First-principles data

Mg<sub>2</sub>O<sub>3</sub>Zn in P-3m1, #164 (ε<sub>biax</sub> = -2.4% in the (0001) plane) was studied in PBEsol, where its lowest zone-centre optic mode frequency (negative when imaginary) equals 145.9 cm-1, its average ε<sub>∞</sub> equals 3.658, its mean long-wavelength refractive index equals 1.913 and its optical birefringence (extraordinary minus ordinary) equals 0.000.
AsPPd<sub>2</sub>Sr in I4mm, #107 was studied in r2SCAN, where its average volume per atom equals 18.8 A^3/atom.
Within PBEsol, Ag<sub>3</sub>AuGaIn<sub>3</sub> in Amm2, #38 (ε<sub>biax</sub> = -2% in the (010) plane) is found to have a DOS within ~0.2 eV of E<sub>F</sub> of 0.336 states/eV per atom.
AlBGaN<sub>3</sub> in Cm, #8 was studied in r2SCAN+D3(BJ), where its min. N–1NN distance equals 1.485 Å and its distance from N to its farthest first-shell neighbor equals 1.845 Å.
InGa3Se3S in P3m1 (+2% biaxial strain in the (0001) plane, other dimensions held) was studied in PET-OMat-S+D3(BJ) (machine-learned potential), where its E(ε) − E(0) equals 6.548 meV per atom and its mean in-plane stress σ<sub>∥</sub> (positive = tensile) equals 2.019 GPa.
alpha-Ti in P63/mmc was studied in PBEsol (remark: without LO-TO splitting), where its ω<sub>max</sub>(Γ) equals 193 cm-1.
rock-salt caesium iodide (ε<sub>biax</sub> = +3% in the (111) plane) was studied in PBEsol, where its average volume per atom equals 56.4 A^3/atom. Experimentally, unstrained CsI (Pm-3m) has a volume of 47.62 Å³/atom (diffraction).
Within PBE+D2, a freestanding sheet of indium(II) sulfide (InS) (at the lattice parameters of InSe) is found to have an IP of 6.32 eV.
GeNV<sub>3</sub> in Cmcm, #63 (under 2.5 GPa) was studied in r2SCAN, where its length of lattice vector a equals 3.014 Å, its unit-cell edge length b equals 9.970 Å, its length of lattice vector c equals 7.711 Å, its crystal density equals 6.865 g/cc, its mean nearest-neighbour distance equals 2.093 Å and its min. Ge–1NN distance equals 2.538 Å.
AlBiO<sub>6</sub>Sc<sub>2</sub> in R3, #146 was studied in HSE06, where its calculated smallest direct gap equals 3.840 eV.
BiFeMnO<sub>6</sub>Sr in R3, #146 (-4.5% [0001] uniaxial strain) was studied in PET-OMat-S (machine-learned potential), where its E(ε) − E(0) equals 15.87 meV per atom and its uniaxial stress (tension positive) equals -9.505 GPa.
Br<sub>3</sub>Cs<sub>2</sub>F<sub>3</sub>In<sub>2</sub> in R3m, #160 (ε<sub>biax</sub> = +3.6% in the (0001) plane) was studied in PBE0, where its calculated E<sub>gap</sub> equals 4.11 eV.
CdPb<sub>3</sub>Sn<sub>2</sub>Te<sub>6</sub> in Cmmm, #65 was studied in WC (remark: doubtful), where its DOS within ~0.4 eV of E<sub>F</sub> equals 0.110 states/eV per atom.
Within r2SCAN, thallium bismuth disulfide (TlBiS<sub>2</sub>) in R-3m, #166 (under 0.5 GPa) is found to have a ΔV/V<sub>0</sub> of -1.063 %.
BaI<sub>2</sub>LaP in P-6m2, #187 (under 6 GPa) was studied in rVV10, where its average volume per atom equals 39.3 A^3/atom.
Within MACE-MPA-0 (machine-learned potential), Ni5AgSn2 in Amm2 (at 5 GPa) is found to have an average volume per atom of 13.4 A^3/atom.
AgCuLiS<sub>2</sub> in C2/m, #12 was studied in PBE, where its calculated E<sub>gap</sub> equals 0.00 eV.
Within revPBE, Cu<sub>2</sub>N<sub>2</sub>Zr in P-3m1, #164 (remark: doubtful) is found to have a DOS within ~0.2 eV of E<sub>F</sub> of 0.025 states/eV per atom.
Within LDA, Zr2CoAg in Amm2 (-0.5% biaxial strain in the (010) plane) is found to have a DOS within ~0.2 eV of E<sub>F</sub> of 0.876 states/eV per atom and a ⟨v<sub>F</sub>⟩ of 2.181 10⁵ m/s.
AgCu2AuSn2 in I4mm was studied in LDA, where its DOS within ~0.2 eV of E<sub>F</sub> equals 0.303 states/eV per atom.
Janus SSeSn in P3m1, #156 (ε<sub>biax</sub> = -0.5% in the (0001) plane) was studied in PBE+D3(BJ), where its length of lattice vector a equals 3.735 Å, its length of lattice vector c equals 5.938 Å, its crystal density equals 5.318 g/cc, its mean nearest-neighbour distance equals 2.638 Å, its min. Sn–1NN distance equals 2.609 Å and its distance from Sn to its farthest first-shell neighbor equals 2.695 Å.
BaSrHf2O6 in P4/mmm (+1.2% uniaxial strain along [110]) was studied in PBEsol, where its E(ε) − E(0) equals 0.728 meV per atom and its uniaxial stress (tension positive) equals 3.588 GPa.
BaO<sub>6</sub>PbSn<sub>2</sub> in Amm2, #38 (ε<sub>biax</sub> = -1% in the (001) plane) was studied in HSE06, where its calculated smallest direct gap equals 3.530 eV.
rock-salt LaP in Fm-3m was studied in PBE, where its average volume per atom equals 27.9 A^3/atom. As measured, it has a volume of 27.34 Å³/atom (diffraction).